Bi3O4Cl in #123, using the Bi3O4Br cell parameters; AM05; calculated smallest direct gap: 1.659 eV
ZnSnAsSb in #160; HSE06 hybrid DFT; calculated smallest direct gap: 0.605 eV
ordered In0.2Ga0.8P0.4Sb0.6 in #160; TASK (remark: doubtful: the gap is so narrow that the bands may be crossed or inverted); calculated smallest direct gap: 0.092 eV
MgS2 (magnesium sulfide) in #205, -1% (001) biaxial strain; vdW-DF3-opt2; calculated smallest direct gap: 2.414 eV
Sr3Se2Te in #164, using the Ba3Se2Te cell parameters; DD-RSH-CAM; calculated smallest direct gap: 3.159 eV
zinc-blende boron nitride, [111] axis strained by +3.6%, remaining dimensions unchanged; DD-RSH-CAM; calculated smallest direct gap: 10.51 eV; vs expt.: BN (hexagonal layered, P63/mmc): smallest direct gap 6.36 eV (film, 300 K, photocurrent excitation spectroscopy)
TlInCd2F4Cl2 in #107, pressure: 1 GPa; HSE06 hybrid DFT; calculated smallest direct gap: 3.342 eV
N3Cl (chlorine azide) in #36, pressure: 8 GPa; QSGW; calculated smallest direct gap: 5.552 eV
In2Al4P3Sb3 in #156; HSE06 hybrid DFT; calculated smallest direct gap: 0.246 eV
wurtzite BeTe in P63mc, +1.2% biaxial strain in the (0001) plane; SCAN+rVV10; calculated smallest direct gap: 2.951 eV; vs expt.: unstrained BeTe (F-43m): smallest direct gap 4.2 eV
Sc2Te3 (scandium sesquitelluride) in #167; TPSSh; calculated smallest direct gap: 1.020 eV
Tl3SbSe3 in R3m, on the lattice of Tl3AsSe3; TPSSh; calculated smallest direct gap: 1.067 eV
Al2SSe2 in Imm2; HSE06 hybrid DFT; calculated smallest direct gap: 3.298 eV
Mg2CdZn2Se5 in R3m, +1% biaxial strain in the (0001) plane; GW (G₀W₀@r2SCAN); calculated smallest direct gap: 2.426 eV
ordered AlP0.5Sb0.5 in #160, pressure: 1 GPa; revM06; calculated smallest direct gap: 2.379 eV
Al7P3As4 in #160; HISS; calculated smallest direct gap: 3.271 eV